With r²SCAN, we obtain for tribarium diantimonide (Ba₃Sb₂) [#164] a density of 4.848 g/cm³, a mean distance to the nearest neighbour of 3.537 Å, a lattice constant a of 5.914 Å, a lattice constant c of 7.412 Å and a mean distance from the Sb site to its 8 nearest neighbours of 3.643 Å.
Calculations on NaCd₂GaS₄ [#121] with N12 yield a mean electron effective mass of 0.21 m_e.
Calculations on GeSiO4 [Cmmm] with PBEsol yield an elastic Debye temperature of 902.4 K.
Calculations on Cs₂YLuS₄ [#164] with r²SCAN yield a volume of 28.4 Å³/atom.
Calculations on TiCu₃ [#123] with PET-OMAD-S (machine-learned potential) yield an elastic constant C44 of 93.65 GPa, a Poisson's ratio (Hill average) of 0.347, a longitudinal speed of sound in a polycrystal of 5.031 km/s, a transverse speed of sound in a polycrystal of 2.437 km/s and an elastic Debye temperature of 351.8 K.
With PBEsol, we obtain for PtIn2 [Fm-3m] (+3% shear strain between [110] and [001]) a density of states within about 0.2 eV of the Fermi level of 0.379 states/eV per atom, a mean Fermi velocity of 11.31 10⁵ m/s, an energy relative to the unstrained cell of 1.853 meV/atom and a shear stress of 0.887 GPa.
With r2SCAN+SOC, we obtain for TaW₃Nb₂ [#35] a density of states within about 0.2 eV of the Fermi level of 0.733 states/eV per atom.
Experimentally, Sr4Ti3O10 (I4/mmm) has a band gap of 3.39 eV (film, 49.3 nm, in the basal plane, ellipsometry and reflectivity). With HSE06, we obtain for Sr4Ti3O10 [I4/mmm] (+1% biaxial strain in the (001) plane) a calculated band gap of 3.29 eV.